First-principles data

Task: estimate the LDA result for In₅GaN₆ [Cm, #8].
Answer: calculated band gap 0.00 eV

Task: estimate the GGA-PBE result for ε-FeSi [P213] (remark: doubtful: the gap is so narrow that the bands may be crossed or inverted).
Answer: calculated band gap 0.14 eV
In the lab, FeSi (P213) shows a band gap of 0.07 eV (cubic B20, single crystal, infrared reflectivity).

Q: What does HSE06 give for AlInGaAs₃ [Cc, #9]?
A: The calculated band gap is 1.46 eV.

Q: What does LDA give for a (110) slab of TiO₂ (thickness ~10 Å, Se replacing the outermost O atoms)?
A: The calculated band gap is 0.00 eV.

Q: What does PBE+D4 give for a (100) slab of ordered Cd₀.₆Hg₀.₄Te [I-4m2, #119] (slab thickness = 6.9 Å)?
A: The calculated band gap is 1.31 eV.

Q: What does GGA-PBE give for GaAl2PSb2 [P3m1] (remark: doubtful: the gap is so narrow that the bands may be crossed or inverted)?
A: The calculated band gap is 0.09 eV.

Task: estimate the GGA-PBEsol result for a (10-10) slab of Ta₂NbN₃ (thickness t ≈ 14 Å (ordered-cell indices), C substitution at the outermost N sites).
Answer: calculated band gap 0.00 eV

Task: estimate the LDA result for a (110) slab of half-Heusler ScAuSn (slab thickness = 9.2 Å).
Answer: calculated band gap 0.00 eV

Task: estimate the HSE06@PBE result for SnGe₂N₄ [Imma, #74].
Answer: calculated band gap 1.86 eV

Task: estimate the HSE06@PBE result for a (010) slab of Pb₂O₃ [P2₁/c, #14] (slab thickness = 5.8 Å).
Answer: calculated band gap 2.20 eV

Task: estimate the PBE0@PBE result for β-TaNO.
Answer: calculated band gap 3.95 eV
Experimentally, it has a band gap of 2.5 eV.

Task: estimate the r²SCAN+D3(BJ) result for SnPtS₄ [C2/m, #12].
Answer: calculated band gap 1.02 eV

Task: estimate the GGA-PBE result for C14 Be2V [P63/mmc].
Answer: calculated band gap 0.00 eV

Task: estimate the GGA-PBEsol result for the (110) surface of chalcopyrite AgGaSe2 [I-42d] (4.2 Å film).
Answer: calculated band gap 2.21 eV
Experimentally, bulk AgGaSe2 (I-42d) has a band gap of 1.83 eV.

Q: What does GGA-PBEsol give for a (100) slab of YNbO₄ [P2₁, #4] (slab thickness = 10.2 Å)?
A: The calculated band gap is 2.81 eV.
Experimentally, bulk YNbO4 (C2/c) has a band gap of 4.1 eV (powder, absorption edge and luminescence excitation).

Q: What does GGA-PBEsol give for a (11-20) slab of CdGePAs [R3m, #160] (slab thickness = 4.1 Å)?
A: The calculated band gap is 1.14 eV.

Task: estimate the r²SCAN result for NbS₂ [P6₃mc, #186].
Answer: calculated band gap 0.00 eV
When NbS2 (phase not stated) is measured, the band gap is 0 eV (a metal, no gap).

Q: What does SCAN give for Mg₃F₂Br₄ [I4/mmm, #139]?
A: The calculated band gap is 3.94 eV.

Task: estimate the HSE06+D3(BJ) result for the (010) surface of In3NPAs [Cm] (8.1 Å film).
Answer: calculated band gap 1.57 eV

Q: What does GGA-PBEsol give for AuCuSn2 [Imm2]?
A: The calculated band gap is 0.00 eV.

Task: estimate the LDA result for In2AlGaS6 [P1].
Answer: calculated band gap 1.25 eV

Q: What does LDA give for an atomically thin sheet of B₂PN?
A: The calculated band gap is 1.76 eV.

Q: What does GW (G₀W₀@PBE) give for TiSnSi₂O₈ [Pm, #6]?
A: The calculated band gap is 3.53 eV.

Task: estimate the optB88-vdW result for an atomically thin sheet of TiZrNTe₂ [R3m, #160] (layer count 3).
Answer: calculated band gap 0.00 eV